{"compound": "WMoS2Se2", "space_group": "Pm", "method": "r²SCAN+D3(BJ)", "calculated direct band gap [eV]": 1.615, "expt.": "WMoS2Se2 (alloy, P63/mmc): optical gap 1.74 eV (nanostructure, UV-Vis absorbance)"}
{"compound": "Sn₅O₆", "space_group": "P2₁/c", "method": "HSE06@PBE", "calculated direct band gap [eV]": 2.360}
{"compound": "Pb2HfSnO6", "space_group": "P4/mmm", "system": "at 20 GPa", "method": "PBE0@PBE", "calculated direct band gap [eV]": 4.305}
{"compound": "LiC", "space_group": "Immm", "system": "biaxially strained by +3% in the (001) plane", "method": "PBE+D3(BJ)", "calculated direct band gap [eV]": 3.382}
{"compound": "cubic calcium zirconate", "space_group": "Pm-3m", "method": "HSE06@PBE", "calculated direct band gap [eV]": 5.637}
{"compound": "zinc-blende Si₀.₅Ge₀.₅", "method": "MS2", "calculated direct band gap [eV]": 2.518}
{"compound": "Zn₂CaP₂", "space_group": "P-3m1", "system": "uniaxially strained by -3% along [0001], zero transverse strain", "method": "HSE06@PBE", "calculated direct band gap [eV]": 1.679}
{"compound": "H2Mg2SiO5", "space_group": "Imm2", "method": "DFT (PBEsol)", "calculated direct band gap [eV]": 4.611}